Calculated properties

Task: estimate the DFT-HSE06 result for tetragonal Cd3SeTe2 [I-4m2].
Answer: calculated band gap 1.45 eV

In the lab, In0.5Al0.5P (zincblende random alloy, F-43m) shows a smallest direct gap of 2.6 eV (film, low-temperature optical absorption).
Task: estimate the GW (G0W0@PBEsol) result for InAlP2 [P-4m2].
Answer: calculated band gap 2.17 eV